Cd5ZnSSe5 in R3 (+1% biaxial strain in the (0001) plane) was studied in PBEsol, where its strain energy equals 1.500 meV per atom and its mean in-plane stress σ<sub>∥</sub> (positive = tensile) equals 0.901 GPa. Zn<sub>3</sub>AgCu<sub>2</sub> in P4/mmm, tetragonal was studied in HSE06 (remark: doubtful: it relaxed to a cell whose proportions differ from the given one's by over 8%), where its formation energy from the elements equals -0.10 eV per atom. CaAuGaAl<sub>2</sub> in I4mm, tetragonal was studied in PBEsol, where its B<sub>0</sub> equals 80 GPa. Within r2SCAN, delta′-niobium nitride in P6<sub>3</sub>/mmc, hexagonal (uniaxial [1-100] strain of +1.5%) is found to have a density of states within about 0.2 eV of the Fermi energy of 0.185 states/eV per atom, a mean Fermi velocity ⟨v<sub>F</sub>⟩ of 4.563 10⁵ m/s, a strain energy of 3.867 meV per atom and an applied uniaxial stress (σ > 0 for tension) of 7.641 GPa. Rb<sub>2</sub>CrF<sub>5</sub> in P4/mmm, tetragonal (+3% biaxial strain parallel to (001)) was studied in r²SCAN+rVV10, where its highest spin magnetic moment among all atomic sites equals 2.529 μB. Within r²SCAN+D3(BJ)-ATM, wurtzite gallium phosphide in P6<sub>3</sub>mc, hexagonal (-0.75% biaxial strain parallel to (10-10)) (remark: without LO-TO splitting) is found to have a highest phonon wavenumber at q = 0 (without LO–TO splitting) of 387 cm⁻¹. Measurements on unstrained GaP (F-43m) find a highest zone-centre phonon of 366 cm⁻¹ (300 K, infrared reflectivity). HfNbTi<sub>2</sub>C<sub>4</sub> in P2/m, monoclinic was studied in HSEsol+SOC, where its density of states within about 0.2 eV of the Fermi energy equals 0.169 states/eV per atom. ordered HgS<sub>0.4</sub>Se<sub>0.6</sub> in R3m, rhombohedral was studied in PET-OMAD-S (machine-learned potential), where its C<sub>44</sub> equals 11.86 GPa, its Poisson's ratio (Hill) equals 0.379, its longitudinal sound velocity v<sub>l</sub> (polycrystalline) equals 3.001 km/s, its isotropic aggregate V<sub>S</sub> equals 1.327 km/s and its θ<sub>D</sub> from elastic constants equals 147.9 K. VMo2B2 in P4/mbm was studied in r2SCAN, where its resistivity ρ at 300 K equals 24.1 micro-ohm cm. cubic boron arsenide (shear strain of +2.25% between the [110] and [001] directions) was studied in r2SCAN, where its average nearest-neighbor distance equals 2.058 angstrom, its d<sub>min</sub>(As–first shell) equals 2.058 angstrom and its maximum first-shell As–neighbour separation r<sub>max</sub> equals 2.088 angstrom. Within SOGGA, PbSnSSe in R-3m, rhombohedral (remark: doubtful: it includes the strain energy of another functional's geometry) is found to have a formation energy from the elements of -0.47 eV per atom. Within PET-MAD-S 1.6 (machine-learned potential), NbVWSi<sub>6</sub> in Fmm2, orthorhombic is found to have a volume per atom of 13.4 A^3/atom. ordered Sc<sub>0.25</sub>Ga<sub>0.5</sub>Al<sub>0.25</sub>N in P2/m, monoclinic was studied in PET-OMAD-S (machine-learned potential), where its formation energy from the elements equals -0.90 eV per atom. CsAuSe<sub>3</sub> in C2/c, monoclinic was studied in PBEsol (remark: doubtful), where its average high-frequency dielectric constant equals 8.637 and its n<sub>∞</sub> (orientational average) equals 2.939. TaNb<sub>6</sub>Pd in Pm-3, cubic was studied in MACE-MPA-0 (machine-learned potential), where its B<sub>0</sub> equals 173 GPa. Within SG4, Cu<sub>3</sub>Sn in Immm, orthorhombic is found to have a volume per atom of 13.8 A^3/atom. Measurements on Cu3Sn (Cmcm) find a volume of 14.27 Å³/atom (293 K, diffraction). Within PET-OMat-S (machine-learned potential), Ru<sub>2</sub>NiCu in R-3m, rhombohedral is found to have a volume per atom of 12.8 A^3/atom. Within LDA, ordered AlP<sub>0.25</sub>As<sub>0.5</sub>Sb<sub>0.25</sub> in P-4m2, tetragonal (remark: doubtful) is found to have a directionally averaged hole effective mass (harmonic mean) of 0.254 m0. Within MACE-MPA-0 (machine-learned potential), In<sub>3</sub>Al<sub>2</sub>N<sub>2</sub>Sb<sub>3</sub> in R3m, rhombohedral is found to have a lowest zone-center optical phonon frequency (negative if imaginary) of 26.26 cm⁻¹. Within SCAN, ThSi2-type YSi2 in I41/amd (+1.5% biaxial strain in the (001) plane) is found to have a density of states within about 0.2 eV of the Fermi energy of 0.449 states/eV per atom. PtNiGeSi in Pmm2, orthorhombic was studied in r2SCAN (remark: without LO-TO splitting), where its highest phonon wavenumber at q = 0 (without LO–TO splitting) equals 398 cm⁻¹. Within LDA, SrRh<sub>2</sub>B<sub>2</sub>N in I4/mmm, tetragonal is found to have a formation energy from the elements of -0.91 eV per atom. Within LDA, MgLuAlO4 in Imma is found to have a calculated electronic band gap of 3.03 eV. dicobalt carbide (Co<sub>2</sub>C) in Pnnm, orthorhombic (-1.5% biaxial strain parallel to (001)) was studied in PBEsol, where its lowest zone-center optical phonon frequency (negative if imaginary) equals 160.5 cm⁻¹. Within HSE06, MgMnSi in P4/nmm is found to have a density of states within about 0.4 eV of the Fermi energy of 0.289 states/eV per atom, a spin polarization ratio near the Fermi energy of -18.65 % and a highest spin magnetic moment among all atomic sites of 4.135 μB. Within r2SCAN, Cs<sub>4</sub>AuCuAs<sub>2</sub> in C2/m, monoclinic (uniaxial [100] strain of -0.75%) is found to have a strain energy of 0.108 meV per atom and an applied uniaxial stress (σ > 0 for tension) of -0.130 GPa. HfRhNiCu in Pmmm, orthorhombic (+1.6% biaxial strain parallel to (001)) was studied in r²SCAN+rVV10, where its calculated electronic band gap equals 0.00 eV. Within PBEsol, MgGeF<sub>4</sub> in Amm2, orthorhombic is found to have a directionally averaged hole effective mass (harmonic mean) of 2.130 m0. PdAg<sub>4</sub>Sn in C2/m, monoclinic was studied in AM05, where its volume per atom equals 17.3 A^3/atom. MoV<sub>2</sub>C<sub>2</sub> in R-3m, rhombohedral was studied in AM05, where its volume per atom equals 10.5 A^3/atom. Within LDA, ZrC<sub>2</sub> in P6/mmm, hexagonal (at the lattice parameters of ZrB<sub>2</sub>) is found to have a density of states within about 0.2 eV of the Fermi energy of 0.307 states/eV per atom and a mean Fermi velocity ⟨v<sub>F</sub>⟩ of 8.343 10⁵ m/s. SrAu<sub>2</sub>O<sub>2</sub> in I4<sub>1</sub>/amd, tetragonal was studied in PBEsol (remark: doubtful), where its average high-frequency dielectric constant equals 7.243 and its n<sub>∞</sub> (orientational average) equals 2.691.